Computed values

Crystal  Space group  Case  Functional  Mean atomic volume [A^3/atom]  experiment
half-Heusler RhTiSb  -  -  r2SCAN  19  -
Nowotny–Juza CdLiP  -  -  PBEsol  18  -
ordered Hf<sub>0.75</sub>Zr<sub>0.25</sub>N  P-6m2  -  PET-OMAD-S (machine-learned potential)  11  -
defect chalcopyrite Ga<sub>2</sub>CdTe<sub>4</sub>  -  -  PET-OMAD-S (machine-learned potential)  31  volume 31.32 Å³/atom (diffraction)
LiAg  I4<sub>1</sub>/amd  -  optB88-vdW  16  LiAg (Pm-3m): volume 15.90 Å³/atom (diffraction)
NaCl-type CaSe  -  at 1 GPa  PET-OMAD-S (machine-learned potential)  25  -
zinc-blende GaP  F-43m  biaxial ε<sub>∥</sub> = +0.75%, (001) plane  GFN1-xTB (tight binding)  23  unstrained GaP (F-43m): volume 20.24 Å³/atom (diffraction)
ordered Hf<sub>0.25</sub>Zr<sub>0.75</sub>N  P-6m2  -  r2SCAN  12  -
Ta  Im-3m  +1% biaxial strain in the (001) plane  PBEsol  18  unstrained Ta (Im-3m): volume 18.01 Å³/atom (diffraction)
VZrC<sub>2</sub>  R3m  -  r2SCAN  14  -
TiHf<sub>2</sub>CN<sub>2</sub>  P3m1  -  r2SCAN  11  -
zinc-blende BP  -  at 20 GPa  PBE  11  BP (F-43m) at ambient pressure: volume 11.77 Å³/atom (diffraction)
AlBP2  P-4m2  at 20 GPa  PBE+D3(BJ)  14  -
hexagonal diamond Si  P63/mmc  +2.4% uniaxial strain along [11-20]  modified Tersoff (force field)  20  unstrained Si (Fd-3m): volume 20.02 Å³/atom (300 K, diffraction)
TaWC<sub>2</sub>  P3m1  -  r2SCAN  13  -
ordered Sn<sub>0.5</sub>Ge<sub>0.25</sub>Si<sub>0.25</sub>  P-4m2  biaxial ε<sub>∥</sub> = +3.6%, (001) plane  GFN1-xTB (tight binding)  29  -
BeO  Fm-3m  -  PBEsol  6  BeO (P63mc): volume 6.90 Å³/atom (diffraction)
TaHfC<sub>2</sub>  P4/mmm  -  LDA  11  -
hcp La  -  -  r2SCAN  38  La (Fm-3m): volume 37.30 Å³/atom (diffraction)
InAlN2  R3m  -  PET-OMAD-S (machine-learned potential)  13  -
B2 AlCo  -  at 6 GPa  PBEsol  11  -
blue gold (In<sub>2</sub>Au)  -  -  PET-OMat-S (machine-learned potential)  24  volume 22.91 Å³/atom (diffraction)
ordered Si<sub>0.5</sub>Ge<sub>0.5</sub>  P3m1  -  PBE  22  -
rock-salt ScSb  Fm-3m  biaxial ε<sub>∥</sub> = -1%, (110) plane  PBEsol  24  unstrained ScSb (Fm-3m): volume 25.05 Å³/atom (diffraction)
B3 AlP  -  -  PBEsol  20  -
fluorite-type PtSn2  Fm-3m  +3% uniaxial strain along [111]  MACE-MPA-0 (machine-learned potential)  24  unstrained PtSn2 (Fm-3m): volume 22.19 Å³/atom (diffraction)
GeSi3  R3m  -  PET-MAD-S 1.6 (machine-learned potential)  21  -
C54 TiSi<sub>2</sub>  -  at 4 GPa  MACE-MPA-0 (machine-learned potential)  14  TiSi2 (Fddd) at ambient pressure: volume 14.14 Å³/atom (diffraction)
AlLaGe  P4/nmm  -  WC  23  AlLaGe (I41md): volume 23.23 Å³/atom (diffraction)
ZnSnS<sub>2</sub>  P-4m2  -  RPBE  27  -
cubic GaSb  -  -  PBE  30  -
VP  P6<sub>3</sub>/mmc  -  r2SCAN  14  -